{"formula": "In3PtMn2", "sg": "P4/mmm, #123", "xc": "MACE-MPA-0 (machine-learned potential)", "atomic volume [Å^3/atom]": 18}
{"formula": "CoLa2Ba", "sg": "R-3m, #166", "xc": "vdW-DF-cx", "atomic volume [Å^3/atom]": 33}
{"formula": "GaRu2La", "sg": "Cmcm, #63", "xc": "PET-MAD-S 1.6 (machine-learned potential)", "remark": "doubtful: it relaxed to a cell whose proportions differ from the given one's by over 8%", "atomic volume [Å^3/atom]": 20}
{"formula": "Mn2Rh3Ge", "sg": "P-3m1", "case": "at 9 GPa", "xc": "rVV10", "atomic volume [Å^3/atom]": 14}
{"formula": "HfTi7O16", "sg": "P1", "case": "+2% uniaxial strain along [001]", "xc": "r2SCAN meta-GGA", "atomic volume [Å^3/atom]": 11}
{"formula": "MnMoPtNi", "sg": "Pmmm", "xc": "r2SCAN meta-GGA", "remark": "doubtful", "atomic volume [Å^3/atom]": 14}
{"formula": "Zr3TiC2Ge2", "sg": "P3m1", "xc": "HISS+SOC", "atomic volume [Å^3/atom]": 15}
{"formula": "SnS2", "sg": "P21/c", "case": "-3% biaxial strain in the (100) plane", "xc": "r2SCAN+D3(BJ)", "atomic volume [Å^3/atom]": 26}
{"formula": "Ag2MgSiTeSe3", "sg": "Cc, #9", "xc": "DFT (PBEsol)", "atomic volume [Å^3/atom]": 26}
{"formula": "Zr4MoHfN6", "sg": "Pm, #6", "xc": "MACE-MPA-0 (machine-learned potential)", "atomic volume [Å^3/atom]": 12}
{"formula": "Nb2V2PdIn", "sg": "Cmm2", "case": "-1.6% uniaxial strain along [010]", "xc": "DFT (PBEsol)", "atomic volume [Å^3/atom]": 16}
{"formula": "Ba2Cu2BiAs", "sg": "P-6m2", "case": "at 0.5 GPa", "xc": "SevenNet-l3i5 (machine-learned potential)", "atomic volume [Å^3/atom]": 28}
{"formula": "GeP", "sg": "R-3m", "xc": "r2SCAN+D3(BJ)", "atomic volume [Å^3/atom]": 22, "experiment": "GeP (C2/m): volume = 20.75 Å³/atom (90 K, diffraction)"}
{"formula": "ordered AlP0.5Sb0.5", "sg": "I-42d, #122", "case": "-0.8% uniaxial strain along [100]", "xc": "r2SCAN meta-GGA", "atomic volume [Å^3/atom]": 24}
{"formula": "PbH4", "sg": "C2/c", "xc": "r2SCAN+D3(BJ)", "atomic volume [Å^3/atom]": 15}
{"formula": "ZnNiCoZr", "sg": "F222, #22", "case": "+3% biaxial strain in the (110) plane", "xc": "r2SCAN meta-GGA", "atomic volume [Å^3/atom]": 14}
{"formula": "Al5Ni3", "sg": "C2/m, #12", "case": "-1.5% biaxial strain in the (001) plane", "xc": "PET-OMat-S (machine-learned potential)", "atomic volume [Å^3/atom]": 13}
{"formula": "AlGaBr6", "sg": "Fm-3m", "xc": "LAK", "atomic volume [Å^3/atom]": 33}
{"formula": "Ag3TlGa2Se6", "sg": "I-4", "xc": "PET-MAD-S 1.6 (machine-learned potential)", "atomic volume [Å^3/atom]": 26}
{"formula": "Cu2Al3", "sg": "P-3m1", "case": "+1.6% biaxial strain in the (10-10) plane", "xc": "r2SCAN meta-GGA", "atomic volume [Å^3/atom]": 15}
{"formula": "Cs2SiS3", "sg": "C2/m, #12", "xc": "SG4", "atomic volume [Å^3/atom]": 33}
{"formula": "Sn4CdCuO6", "sg": "Pm, #6", "xc": "r2SCAN meta-GGA", "atomic volume [Å^3/atom]": 18}
{"formula": "Ag2BaGeS3Se", "sg": "P2_1, #4", "case": "-3% biaxial strain in the (100) plane", "xc": "PET-OMat-S (machine-learned potential)", "atomic volume [Å^3/atom]": 25}
{"formula": "Ni5PdFe2", "sg": "Pbam, #55", "case": "-0.5% biaxial strain in the (001) plane", "xc": "MACE-MPA-0 (machine-learned potential)", "atomic volume [Å^3/atom]": 12}
{"formula": "Ag4Au2PtNi", "sg": "Pm, #6", "xc": "r2SCAN meta-GGA", "atomic volume [Å^3/atom]": 16}
{"formula": "Sn5Zn2Hf4", "sg": "P2/m, #10", "xc": "r2SCAN meta-GGA", "atomic volume [Å^3/atom]": 21}
{"formula": "rutile SnO2", "sg": "P42/mnm", "case": "-1.5% biaxial strain in the (100) plane", "xc": "HSE06 hybrid DFT", "atomic volume [Å^3/atom]": 12, "experiment": "unstrained SnO2 (P42/mnm): volume = 11.92 Å³/atom (diffraction)"}
{"formula": "C10H8BCl2N2", "sg": "P-1, #2", "xc": "PET-MAD-S 1.6+D3(BJ) (machine-learned potential)", "atomic volume [Å^3/atom]": 11, "experiment": "volume = 11.18 Å³/atom (100 K, diffraction)"}
{"formula": "diantimony trioxide (Sb2O3)", "sg": "P2_1/m, #11", "xc": "r2SCAN+D3(BJ)", "atomic volume [Å^3/atom]": 17, "experiment": "Sb2O3 (Fd-3m): volume = 17.17 Å³/atom (diffraction)"}
{"formula": "Zr3TiSe8", "sg": "Cmmm", "xc": "SOGGA", "atomic volume [Å^3/atom]": 25}
{"formula": "HfV2SnS8", "sg": "P2/m", "case": "no spin", "xc": "HSE06+D3(BJ)", "atomic volume [Å^3/atom]": 19}
{"formula": "CoMn7", "sg": "R-3m, #166", "xc": "MEAM (force field)", "atomic volume [Å^3/atom]": 12}